First-principles data

| compound | space group | case | measured | theory | remark | result |
|---|---|---|---|---|---|---|
| GaIn3O12Y4 | P-1 | - | - | r2SCAN | - | mean electron mass 0.41 m_e |
| Cd3MgS6Zn2 | P3m1 | -2% (11-20) biaxial strain | - | PBEsol | - | volume 22.1 Å³/atom |
| InRh2U2 | P4/mbm | - | band gap = 0 eV (a metal, no gap) | rev-vdW-DF2+SOC | - | computed band gap 0.00 eV |
| VF3 | Pm-3m | spins up-down-up-down | - | HSE06 | doubtful: the cells may be in different spin or electronic states, so their differences needn't come from the stated change | energy relative to the parallel start -102.2 meV per V atom |
| Ba5Bi2OSe | P4/mmm | constrained to the Ba5Bi2OTe lattice | - | SevenNet-0+D3(BJ) (machine-learned potential) | - | elastic constant C44 11.60 GPa; Poisson's ratio (Hill average) 0.298; longitudinal speed of sound in a polycrystal 2.847 km/s; transverse speed of sound in a polycrystal 1.527 km/s; elastic Debye temperature 149.9 K |
| Ca3CoO6 | Fm-3m | - | - | r2SCAN | - | density 3.684 g/cm³; mean distance to the nearest neighbour 2.037 Å; lattice constant a 7.916 Å; mean distance from the Co site to its 6 nearest neighbours 1.800 Å |
| wurtzite gallium monophosphide | P63mc | +1.12% [1-100]/[11-20] shear strain | GaP (P63mc): band gap = 2.19 eV (nanostructure, film, 10 K, photoluminescence excitation) | DD-r²SCANH | - | computed smallest direct gap 2.180 eV |
| manganese diboride (MnB2) | P6/mmm | - | a = 3.009, c = 3.039 Å, density = 5.3 g/cm³ | PBEsol | - | lattice constant a 2.991 Å; lattice constant c 2.896 Å; density 5.667 g/cm³; mean distance to the nearest neighbour 1.902 Å |